{"formula": "rhombohedral Cr2Se3", "case": "+2.4% (0001) biaxial strain", "xc": "DFT (PBE)", "highest spin moment of any atom [μ_B]": 2.870, "strain energy per atom [meV/atom]": 7.504, "mean in-plane stress σ∥ (positive = tensile) [GPa]": 2.613, "measured": "unstrained Cr2Se3 (R-3): ordered moment 2.6 μB (for Cr, 6.5 K, quoted from the magnetic structure study of Adachi et al.)"}
{"formula": "CoVO2F2", "sg": "Ama2", "xc": "PBE+U", "highest spin moment of any atom [μ_B]": 2.740}
{"formula": "FeNiO2", "sg": "C2/m", "case": "+1% strain along [010], no Poisson relaxation", "xc": "RPBE", "highest spin moment of any atom [μ_B]": 3.466, "strain energy per atom [meV/atom]": 0.855, "uniaxial tensile stress (negative in compression) [GPa]": 2.138}
{"formula": "ZnCoTe2", "sg": "Pmmm", "xc": "DFT (PBE)", "highest spin moment of any atom [μ_B]": 1.576}
{"formula": "LiVF3", "sg": "R-3", "xc": "DFT (PBE)", "highest spin moment of any atom [μ_B]": 2.924}
{"formula": "Li3WCo4O8", "sg": "C2/m", "xc": "PBE+U", "highest spin moment of any atom [μ_B]": 2.690}
{"formula": "AgCrSe2", "sg": "R3m", "case": "-3% (11-20) biaxial strain", "xc": "DFT (PBE)", "highest spin moment of any atom [μ_B]": 2.784, "strain energy per atom [meV/atom]": 15.64, "mean in-plane stress σ∥ (positive = tensile) [GPa]": -3.848, "measured": "unstrained AgCrSe2 (layered R3m, ordered Ag): ordered moment 2.58 μB (for Cr, 1.5 K, neutron powder diffraction)"}
{"formula": "Na2NiTiO4", "sg": "P2/m", "case": "+1.5% biaxial strain in the (100) plane", "xc": "DFT (PBE)", "highest spin moment of any atom [μ_B]": 1.554, "strain energy per atom [meV/atom]": 3.019, "mean in-plane stress σ∥ (positive = tensile) [GPa]": 3.286}